Simulation summary

- TaTe4 (space group P4/mcc), +3.38% shear deformation between [110] and [001]: DFT-HSE06 calculated E_gap 0.0 eV; vs experiment: unstrained TaTe4 (P4/mcc): band gap = 0 eV (metallic, no gap)
- Al2Ga2PAs3 (space group R3m): B1WC calculated E_gap 2.1 eV
- CsLaS2 (space group R3m): HISS calculated E_gap 3.9 eV
- Cu3AlCo6W2 (space group I4mm): DFT-HSE06 (remark: doubtful: the cell isn't fully relaxed) calculated E_gap 0.0 eV